Task: estimate the MACE-MPA-0 (machine-learned potential) result for intermetallic LaCeCu$_2$Sn$_2$ (P$\bar{6}$m2, #187).
Answer: K$_0$ 58 GPa

Task: estimate the DFT (r2SCAN) result for intermetallic Fe$_2$Co$_2$Sn (R$\bar{3}$m, #166).
Answer: K$_0$ 155 GPa

Q: What does PET-OMat-S (machine-learned potential) give for orthorhombic HgInLaS3 (Cmcm, #63)?
A: The K$_0$ is 13 GPa.

Task: estimate the PET-OMat-S (machine-learned potential) result for intermetallic PdCu$_4$Ni$_2$ (P$\bar{1}$, #2).
Answer: K$_0$ 165 GPa

Task: estimate the PET-OMat-S (machine-learned potential) result for intermetallic Fe$_{12}$NiPd$_3$ (Pm$\bar{3}$m, #221).
Answer: K$_0$ 167 GPa

Task: estimate the PET-OMAD-S (machine-learned potential) result for PbCdSn2Te4 (P2/m).
Answer: K$_0$ 43 GPa

Q: What does DFT (r2SCAN) give for FeCo5 (Cmmm)?
A: The K$_0$ is 207 GPa.

Q: What does SevenNet-0 (machine-learned potential) give for HfGeO4 (Cmmm)?
A: The K$_0$ is 206 GPa.
Experimentally, HfGeO4 (I41/a) has a bulk modulus of 242 GPa.

Q: What does MACE-MPA-0 (machine-learned potential) give for calcium cobalt nickel germanide (CaCoNiGe$_2$) (P4$_2$/mmc, #131)?
A: The K$_0$ is 91 GPa.

Task: estimate the PET-OMat-S (machine-learned potential) result for lead tin zinc sulfide (PbSn$_2$ZnS$_4$) (P2/m, #10).
Answer: K$_0$ 54 GPa

Task: estimate the MACE-MPA-0 (machine-learned potential) result for AgHgAl2O4 (P-6m2).
Answer: K$_0$ 113 GPa

Q: What does PET-OMat-S (machine-learned potential) give for intermetallic V$_2$Fe$_3$Al (P4/mmm, #123)?
A: The K$_0$ is 186 GPa.

Task: estimate the MACE-MPA-0 (machine-learned potential) result for Sn3As2Se6 (P-31m).
Answer: K$_0$ 41 GPa

Task: estimate the PET-OMat-S (machine-learned potential) result for TiTaIrCo5 (Pmm2).
Answer: K$_0$ 212 GPa

Task: estimate the MACE-MPA-0 (machine-learned potential) result for intermetallic FeCoGa (P6$_3$/mmc, #194).
Answer: K$_0$ 172 GPa

Task: estimate the DFT (PBEsol) result for hafnium zirconium nitride (HfZr$_2$N$_3$) (P2$_1$/m, #11).
Answer: K$_0$ 273 GPa

Task: estimate the HSE03 result for intermetallic W$_3$Pt$_2$Ni (P4/mmm, #123).
Answer: K$_0$ 314 GPa

Q: What does DFT (PBEsol) give for UPt4Sn (F-43m)?
A: The K$_0$ is 201 GPa.

Q: What does DFT (r2SCAN) give for intermetallic Ta$_4$RhFe$_3$ (P4/mmm, #123)?
A: The K$_0$ is 220 GPa.

Q: What does hybrid DFT (HSE06) give for Lu$_2$SiSe (R$\bar{3}$m, #166)?
A: The K$_0$ is 70 GPa.

Q: What does optB88-vdW give for palladium telluride (PdTe) (F$\bar{4}$3m, #216)?
A: The K$_0$ is 65 GPa.

Task: estimate the MACE-MPA-0 (machine-learned potential) result for Sc5Ag4Zn (P4/mmm).
Answer: K$_0$ 70 GPa

Task: estimate the PET-MAD-S 1.6 (machine-learned potential) result for rubidium calcium magnesium antimonide (Rb$_2$CaMgSb$_2$) (Ima2, #46).
Answer: K$_0$ 20 GPa

Q: What does MACE-MPA-0 (machine-learned potential) give for intermetallic Ti$_4$RuAu (P4/mmm, #123)?
A: The K$_0$ is 156 GPa.

Q: What does PET-MAD-S 1.6 (machine-learned potential) give for barium strontium fluoride (BaSrF$_2$) (R$\bar{3}$m, #166)?
A: The K$_0$ is 35 GPa.

Q: What does PET-OMat-S (machine-learned potential) give for L12 Mn$_3$Ge (Pm$\bar{3}$m, #221)?
A: The K$_0$ is 165 GPa.
Experiment gives Mn3Ge (hexagonal kagome, antiferromagnetic, P63/mmc) a bulk modulus of 65.9 GPa (single crystal, 300 K, resonant ultrasound spectroscopy).

Q: What does rVV10 give for Bi$_2$Sr$_3$S$_4$Te$_2$ (R$\bar{3}$m, #166)?
A: The K$_0$ is 40 GPa.

Task: estimate the MACE-MPA-0 (machine-learned potential) result for Rh3Ni (R-3m).
Answer: K$_0$ 257 GPa

Q: What does r2SCAN+D3(BJ) give for C$_6$H$_{18}$N$_8$O$_6$Se$_2$ (P$\bar{1}$, #2)?
A: The K$_0$ is 22 GPa.

Task: estimate the MACE-MPA-0 (machine-learned potential) result for hafnium aluminum sulfide (HfAlS$_2$) (R$\bar{3}$m, #166).
Answer: K$_0$ 41 GPa

Q: What does DFT (PBEsol) give for gold bismuth oxide (AuBi$_3$O$_6$) (P2/m, #10)?
A: The K$_0$ is 90 GPa.

Q: What does MACE-MPA-0 (machine-learned potential) give for LaPO$_4$ (I4$_1$/a, #88)?
A: The K$_0$ is 141 GPa.
When LaPO4 (monazite, P21/c) is measured, the bulk modulus is 99 GPa.